Q: What does rVV10 give for Bi3SbS4Te2 [Cm]?
A: The atomic volume is 29.1 Å^3/atom.

Q: What does mBEEF give for orthorhombic Rb2ZrClI2Br3 [Fmm2, orthorhombic]?
A: The atomic volume is 38.9 Å^3/atom.

Task: estimate the DFT-r2SCAN result for tetragonal Mn2CoZn [P4mm, tetragonal].
Answer: atomic volume 13.5 Å^3/atom

Q: What does DFT-r2SCAN give for Mg5ZnO6 [R32] (+0.5% biaxial strain in the (0001) plane)?
A: The atomic volume is 11.1 Å^3/atom.

Task: estimate the BEEF-vdW result for hexagonal LiVTe2 [P63/mmc, hexagonal].
Answer: atomic volume 21.9 Å^3/atom

Task: estimate the LAK result for SrAsH [P21/m] (+0.8% biaxial strain in the (010) plane).
Answer: atomic volume 23.4 Å^3/atom

Task: estimate the DFT-r2SCAN result for rhombohedral Pb2CdSnSe4 [R3m, rhombohedral] (-0.8% [0001] uniaxial strain).
Answer: atomic volume 27.2 Å^3/atom

Q: What does Tersoff (force field) give for wurtzite beryllium oxide?
A: The atomic volume is 7.4 Å^3/atom.
When it is measured, the volume is 6.90 Å³/atom (diffraction).

Q: What does DFT-r2SCAN give for monoclinic CaGaTaO5 [C2/c, monoclinic]?
A: The atomic volume is 13.0 Å^3/atom.

Task: estimate the BEEF-vdW result for orthorhombic Hg2Be3S2Te3 [Imm2, orthorhombic].
Answer: atomic volume 24.4 Å^3/atom

Task: estimate the MS-PBEl result for monoclinic Si2SnGe [Cc, monoclinic] (-2% [001] uniaxial strain).
Answer: atomic volume 23.8 Å^3/atom

Q: What does DFT-r2SCAN give for Ba2BeN2 [I4/mmm] (+1.5% uniaxial strain along [100])?
A: The atomic volume is 20.6 Å^3/atom.